DFT results

| Compound | Space group | System | Theory | Remark | Result | experiment |
|---|---|---|---|---|---|---|
| HfVSe2Te2 | No. 164 | - | PBEsol+SOC | doubtful | density of states within about 0.2 eV of the Fermi energy 0.604 states/eV per atom | - |
| Mn2ZnGa intermetallic | No. 123 | - | MS-B86bl | doubtful: it includes the strain energy of another functional's geometry | ΔH_f -0.14 eV per atom | - |
| MgHg2Zn2Se5 | C2221 | - | SOGGA | - | ΔH_f -0.53 eV per atom | - |
| Na2ZrSeO6 | No. 148 | (0001)-plane biaxial strain: -2% | HSE06+BSE | - | binding energy of the first direct exciton 0.540 eV; n at 589 nm including e–h interaction 2.021 | - |
| A15 Nb3Al | - | pressure: 1.5 GPa | PBEsol | - | density of states within about 0.2 eV of the Fermi energy 1.507 states/eV per atom | - |
| ordered NaBr0.5I0.5 | - | 2D sheet | MS2 | doubtful | electron affinity 1.71 eV | - |
| Sr4N4ClF | C2 | - | PBEsol | - | ΔH_f -1.44 eV per atom | - |
| Bi2OS2 | P4/nmm | - | rev-vdW-DF2 | - | computed lowest direct bandgap 0.881 eV | band gap = 0.99 eV (tetragonal layered, CeOBiS2 type, powder, diffuse reflectance) |
| Ta2NbIr3In3 intermetallic | No. 38 | - | PET-MAD-S 1.6 (machine-learned potential) | - | average volume per atom 17.2 Å³/atom | - |
| cadmium tin selenide CdSn4Se5 | No. 139 | - | v2-sregTM | - | density of states within about 0.2 eV of the Fermi energy 0.038 states/eV per atom | - |
| NiCN2 | No. 63 | - | LDA | - | highest spin magnetic moment among all atomic sites 0.669 Bohr magnetons | - |
| calcium rhodium aluminum oxide Ca2RhAlO6 | No. 12 | - | HSE06 | - | highest spin magnetic moment among all atomic sites 1.169 Bohr magnetons | - |
| Hf2FeIr3 | Cmmm | - | PBEsol | - | bulk modulus B_0 232 GPa | - |
| Ta2MnPd9 intermetallic | No. 139 | uniaxially strained by +1.2% along [100] | HSE06 | not the ground state | density of states within about 0.4 eV of the Fermi energy 0.391 states/eV per atom; electron spin polarization in an energy window around E_F 12.62 %; highest spin magnetic moment among all atomic sites 4.568 Bohr magnetons; uniaxial tensile stress (negative in compression) 2.739 GPa | - |
| calcium carbide CaC2 | No. 136 | - | HSE06 | - | computed band-gap energy 3.23 eV | - |
| MgAg2GeSe4 | No. 39 | - | BEEF-vdW | doubtful: it includes the strain energy of another functional's geometry | ΔE relative to the I-42m configuration 58.18 meV atom⁻¹ | - |
| Zn2SnGeAs4 | Ama2 | - | PBEsol | - | density of states within about 0.4 eV of the Fermi energy 0.130 states/eV per atom | - |
| chalcopyrite AgGaSe2 | No. 122 | pressure: 4 GPa | HSE06 | - | unit-cell parameter a 5.922 Å; c 10.75 Å; ρ_calc 5.914 g/cc; average distance from each atom to its closest neighbor 2.438 Å; minimum distance from Ag to its nearest neighbors 2.600 Å; distance from silver to the furthest atom in its first coordination sphere 2.600 Å | AgGaSe2 (chalcopyrite, I-42d) at ambient pressure: a = 5.985, c = 10.9 Å (298 K), density = 5.84 g/cm³ (X-ray) |
| GeSi5 | No. 21 | (001)-plane biaxial strain: +3% | SG4 | - | average volume per atom 20.9 Å³/atom | - |
| V3Zn | Pm-3m | no spin | LDA | - | density of states within about 0.4 eV of the Fermi energy 1.269 states/eV per atom | - |
| PbCO3 | No. 59 | - | HSE06 | - | computed band-gap energy 4.84 eV | PbCO3 (Pnma): band gap = 4.4 eV |
| SrS | Pm-3m | - | rSCAN | - | average electron effective mass 0.37 m_e | - |
| Co5CuTi6 intermetallic | No. 65 | (100)-plane biaxial strain: +1% | MACE-MPA-0 (machine-learned potential) | - | E_strained − E_unstrained 1.572 meV atom⁻¹; average in-plane stress (tensile positive) 1.840 GPa | - |
| magnesium titanium nitride MgTi3N | No. 221 | - | MS0 | - | average volume per atom 14.6 Å³/atom | - |
| Tl5Br4I | C2/m | +3% biaxial strain in the (001) plane | PBEsol | - | hole effective mass (harmonic mean over directions) 0.368 m_e; E_strained − E_unstrained 4.603 meV atom⁻¹; average in-plane stress (tensile positive) 0.683 GPa | - |
| Al3Ga3N3P2As | No. 1 | - | r2SCAN | - | average volume per atom 15.3 Å³/atom | - |
| indium bismuth selenide In4BiSe3 | No. 139 | - | r2SCAN+SOC | - | computed band-gap energy 0.00 eV | - |
| In3Ga4AlP8 | Pm | +6.75% shear strain between [100] and [010] | r2SCAN | - | average electron effective mass 0.15 m_e | - |
| CdGa4P4Se | No. 160 | using the CdGa4As4Se cell parameters | AK13 | - | average electron effective mass 0.15 m_e | - |
| CsAuS2O8 | No. 2 | - | PBEsol | - | average volume per atom 16.4 Å³/atom | CsAuS2O8 (P21/c): volume = 16.11 Å³/atom (diffraction) |
| LaAu2Li2 intermetallic | No. 139 | (001)-plane biaxial strain: -0.8% | HISS+SOC | - | density of states within about 0.2 eV of the Fermi energy 0.374 states/eV per atom | - |
| tungsten vanadium rhenium telluride WVRe2Te8 | No. 44 | - | r2SCAN+rVV10 | doubtful: the average over energy may be far from the value at the Fermi level itself, and can even change the other way | density of states within about 0.4 eV of the Fermi energy 0.569 states/eV per atom | - |